Computed values

compound & space group & case & measured & functional & remark & result \\
\hline
tetragonal ordered Sn$_{0.5}$Si$_{0.5}$C & P-4m2 & - & - & SevenNet-0 (machine-learned potential) & - & lowest zone-center optical phonon frequency (negative if imaginary) 235.4 cm-1 \\
tetragonal ordered CdS$_{0.5}$Se$_{0.5}$ & P-4m2 & P-4m2 ordering, 33% unlike pairs & - & r2SCAN & - & total-energy difference E − E(ordered I212121) 0.587 meV/atom \\
orthorhombic Mo$_{3}$Ru$_{5}$ & Pmm2 & -3% (001) biaxial strain & - & PBE & - & atomic volume 14.0 Å³ per atom \\
zincochromite (ZnCr$_{2}$O$_{4}$) & - & -1.2% (001) biaxial strain & - & LDA+U & not the ground state & largest local spin magnetic moment μ$_{spin}$ 2.921 μB \\
Ba2CuS3 & P-6 & - & - & SevenNet-0 (machine-learned potential) & - & second-order elastic constant C$_{11}$ 29.86 GPa; second-order elastic constant C$_{12}$ 36.97 GPa; second-order elastic constant C$_{13}$ 8.46 GPa; second-order elastic constant C$_{33}$ 37.81 GPa; second-order elastic constant C$_{44}$ 4.34 GPa \\
cubic BaLaFe$_{2}$O$_{6}$ & Fm-3m & uniaxially strained by -3% along [111], zero transverse strain & - & PBEsol & - & average nearest-neighbour interatomic distance 2.058 angstrom; smallest first-neighbour distance of lanthanum 2.668 angstrom; longest center-to-vertex distance in the La coordination polyhedron 2.722 angstrom \\
trigonal CaMg$_{2}$Sb$_{2}$ & P-3m1 & +1% [11-20] uniaxial strain & unstrained CaMg2Sb2 (P-3m1): volume 28.51 Å³/atom (diffraction) & PET-OMAD-S+D3(BJ) (machine-learned potential) & - & atomic volume 26.4 Å³ per atom \\
trigonal ordered Ge$_{0.625}$Si$_{0.375}$ & P3m1 & - & - & MACE-MPA-0 (machine-learned potential) & - & atomic volume 22.2 Å³ per atom \\
BaCaTi2O6 & P4/mmm & - & - & PET-OMAD-S (machine-learned potential) & - & atomic volume 11.9 Å³ per atom \\
rhombohedral InAl$_{3}$P$_{2}$Sb$_{2}$ & R3m & - & - & PBE & - & electron effective mass 0.09 m_0 \\
tetragonal Ge$_{2}$Si & I-4m2 & -1% (001) biaxial strain & - & PBEsol & - & lowest zone-center optical phonon frequency (negative if imaginary) 77.52 cm-1 \\
orthorhombic Fe$_{2}$Co$_{2}$PdNi$_{3}$ & Pmm2 & - & - & WC & - & calculated bandgap 0.00 eV \\
monoclinic SnGe$_{4}$SeTe$_{4}$ & Cm & -2% (010) biaxial strain & - & r2SCAN & - & unit cell dimension a 7.638 angstrom; lattice parameter b 4.238 angstrom; c lattice constant 16.94 angstrom; crystal density 6.084 g cm⁻³; average nearest-neighbour interatomic distance 2.755 angstrom; smallest first-neighbour distance of tellurium 2.772 angstrom \\
cubic BaSnSO$_{6}$ & F-43m & - & - & PBE & - & isotropic aggregate V$_{P}$ 6.458 km s⁻¹; speed of sound (shear waves, polycrystal) 3.934 km s⁻¹; Debye temperature derived from elastic moduli 554.6 K \\
antiperovskite Cu$_{3}$PdN & - & -1.5% (110) biaxial strain & - & PBE & - & crystal density 8.901 g cm⁻³; average nearest-neighbour interatomic distance 2.087 angstrom; smallest first-neighbour distance of nitrogen 1.916 angstrom; longest center-to-vertex distance in the N coordination polyhedron 1.946 angstrom; strain perpendicular to the (110) plane 1.650 % \\
trigonal NaGe$_{2}$ & P-3m1 & using the SrGe$_{2}$ cell parameters & - & PBE+D3(BJ) & - & density of states within about 0.2 eV of the Fermi energy 0.475 states/eV per atom; ⟨v$_{F}$⟩ 4.978 10⁵ m/s \\